First-principles data

Q: What does HSE06 hybrid DFT give for AlO3Si (space group P-31m) (remark: doubtful: it includes the strain energy of another functional's geometry)?
A: The enthalpy of formation is -2.86 eV atom⁻¹.

Q: What does DFT (PBEsol) give for Al2InSb4Sc (space group I-4)?
A: The V/N is 31.9 Å³ per atom.

Task: estimate the r²SCAN+D3(BJ)-ATM result for At3Y (space group Cmcm) (remark: doubtful: it includes the strain energy of another functional's geometry).
Answer: enthalpy of formation -1.62 eV atom⁻¹

Task: estimate the HISS+SOC result for CaMg3N6P2 (space group P1).
Answer: calculated bandgap 5.63 eV

Task: estimate the HSE06 hybrid DFT result for AlRu2Sc3 (space group P4/mmm) (on the lattice of MgSc3Ru2).
Answer: mean density of states in a window of roughly ±0.2 eV centred on E_F 0.445 states/eV per atom

Q: What does HSE06+BSE give for F3HSi (space group Cmc21) (at 6 GPa)?
A: The binding energy of the lowest zero-momentum exciton is 2.436 eV, the spectral position of the lowest-energy bright exciton is 7.934 eV and the n(589 nm) with excitonic effects is 1.528.

Task: estimate the r²SCAN+D3(BJ) result for BRh6Ti2 (space group Fm-3m).
Answer: V/N 13.2 Å³ per atom

Task: estimate the HISS result for Mn2O4V (space group C2/m) (on the lattice of Zn2VO4).
Answer: magnetization M 1.57 μB per atom

In experiments on BaO (Fm-3m), the highest zone-centre phonon is 146 cm⁻¹ (infrared TO mode).
Task: estimate the DFT-LDA result for rock-salt BaO (space group Fm-3m) (remark: without LO-TO splitting).
Answer: top zone-centre optical mode 106 cm^-1

Q: What does r2SCAN meta-GGA give for AlNaO8Se2 (space group C2/m)?
A: The V/N is 12.6 Å³ per atom.

Task: estimate the DFT (PBEsol) result for MgHgS2 (space group C2/m).
Answer: enthalpy of formation -0.76 eV atom⁻¹

Task: estimate the HSE06 hybrid DFT result for CGe (space group R3m) (on the lattice of SiC).
Answer: calculated smallest valence-to-conduction band gap at the same k-point 4.572 eV

Q: What does PET-OMat-S (machine-learned potential) give for Mg4AuTl (space group I422)?
A: The V/N is 22.6 Å³ per atom.

Q: What does DFT (PBEsol) give for Zn2WMoN4 (space group P-6m2)?
A: The enthalpy of formation is -0.43 eV atom⁻¹.

Task: estimate the r2SCAN meta-GGA result for AsInS3Se (space group P1).
Answer: minimum optical phonon frequency ω_min at the Γ point (imaginary modes negative) 58.43 cm^-1, ⟨ε_∞⟩ 5.612 and n_avg (long-wavelength limit, mean over directions) 2.369

Q: What does SevenNet-l3i5 (machine-learned potential) give for CsF6ScZn (space group P312)?
A: The V/N is 19.6 Å³ per atom.

Task: estimate the MS0 result for LaNaS4Sr2 (space group P2/m).
Answer: orientationally averaged effective hole mass (harmonic average) 0.968 mₑ

Task: estimate the vdW-DF3-opt2 result for Ge7Si3 (space group Imm2).
Answer: orientationally averaged effective hole mass (harmonic average) 0.085 mₑ

Task: estimate the optB88-vdW result for LuNaPo2 (space group R-3m) (+2.4% uniaxial strain along [11-20]).
Answer: energy difference ΔE with respect to the unstrained lattice 2.845 meV atom⁻¹ and axial stress under uniaxial loading (tensile positive) 1.180 GPa

Q: What does MACE-MPA-0 (machine-learned potential) give for Bi3CoMn3Ru5 (space group Imm2)?
A: The V/N is 15.8 Å³ per atom.

Q: What does DFT (PBEsol) give for InO3Sb (space group R3m)?
A: The K_0 is 80 GPa.

Task: estimate the optPBE-vdW result for CdLaSi2 (space group P-3m1).
Answer: enthalpy of formation -0.34 eV atom⁻¹

Task: estimate the DFT (PBEsol) result for Pb5SSe4 (space group C2/m).
Answer: V/N 27.8 Å³ per atom

Task: estimate the DFT-LDA result for H6K2Pd (space group Fm-3m).
Answer: ν_VRH 0.289, longitudinal wave velocity of the polycrystalline aggregate 3.616 km s⁻¹, polycrystalline transverse sound velocity 1.971 km s⁻¹ and Debye temperature from elastic constants 273.7 K

Q: What does PET-OMAD-S (machine-learned potential) give for CuIn4AlTe8 (space group P-42m)?
A: The elastic modulus C44 is 23.14 GPa, the ν_VRH is 0.262, the longitudinal wave velocity of the polycrystalline aggregate is 2.912 km s⁻¹, the polycrystalline transverse sound velocity is 1.654 km s⁻¹ and the Debye temperature from elastic constants is 171.0 K.

Q: What does DFT (PBEsol) give for N3V2Zr (space group P4/mmm) (on the lattice of ZrTi2N3)?
A: The magnetization M is 0.17 μB per atom.

Task: estimate the HSE06 hybrid DFT result for AuPdSi2Sr (space group I-4m2) (+1.2% uniaxial strain along [110]).
Answer: calculated bandgap 0.00 eV

Q: What does r2SCAN meta-GGA give for GeIn2Te4 (space group C2/m)?
A: The calculated bandgap is 0.00 eV.

Task: estimate the rVV10 result for MoS3SeW (space group R3m) (remark: doubtful: it relaxed to a cell whose proportions differ from the given one's by over 8%).
Answer: V/N 19.2 Å³ per atom

Task: estimate the r²SCAN+D4 result for BaGa2O4 (space group Fd-3m).
Answer: orientationally averaged effective hole mass (harmonic average) 1.836 mₑ and maximum zone-centre vibrational frequency of the computational cell 715.5 cm^-1

Task: estimate the r2SCAN meta-GGA result for AgInZr (space group P63/mmc) (on the lattice of MgZrAg).
Answer: room-temperature resistivity 35.0 μΩ·cm

Task: estimate the SevenNet-0 (machine-learned potential) result for Ag3AlSn2Sr6 (space group C2) (+1% uniaxial strain along [001]) (remark: without LO-TO splitting).
Answer: top zone-centre optical mode 212 cm^-1